Simulation summary

Within DFT (PBEsol), AlNiRuTi in #99 is found to have an elastic Debye temperature θD of 509.9 K. Within DFT (r2SCAN), Ru3Cu in P-6m2 is found to have an elastic Debye temperature θD of 468.4 K. Within DFT (PBEsol), CuIr in #123 is found to have an elastic Debye temperature θD of 322.6 K. NbTaC2 in #115 was studied in DFT (PBEsol), where its elastic Debye temperature θD equals 404.5 K. Al2S3 in #9 was studied in DFT (PBEsol), where its elastic Debye temperature θD equals 379.5 K. Within DFT (PBEsol), Ga3P2Sb in #119 is found to have an elastic Debye temperature θD of 348.1 K. AgPt in #123 was studied in DFT (PBE), where its elastic Debye temperature θD equals 218.8 K. AlBaSi in #187 (lattice parameters set to BaAlGe values) was studied in PBE+D3(BJ), where its elastic Debye temperature θD equals 337.8 K. Within DFT (PBEsol), B2NAs in #115 ((001) in-plane biaxial strain of -1%) is found to have an elastic Debye temperature θD of 939.1 K. γ-TiAl in P4/mmm was studied in DFT (PBEsol), where its elastic Debye temperature θD equals 567.5 K. Within DFT (PBEsol), PbSrTe2 in #123 is found to have an elastic Debye temperature θD of 182.5 K. Within DFT (PBEsol), beta-Li3N is found to have an elastic Debye temperature θD of 860.4 K. Experiment gives Li3N (alpha, hexagonal, P6/mmm) a Debye temperature of 670 K (single crystal, calorimetric, heat-pulse relaxation calorimetry). ScInN2 in I-42d was studied in DFT (PBEsol), where its elastic Debye temperature θD equals 394.0 K. Within LAK, ScKTe2 in #166 is found to have an elastic Debye temperature θD of 232.8 K. Within PET-OMAD-S (machine-learned potential), LiI in #186 is found to have an elastic Debye temperature θD of 107.4 K. When LiI (Fm-3m) is measured, the Debye temperature is 200 K (from the low-temperature heat capacity). Rb4Br3F in #221 was studied in DFT (PBEsol), where its elastic Debye temperature θD equals 150.8 K.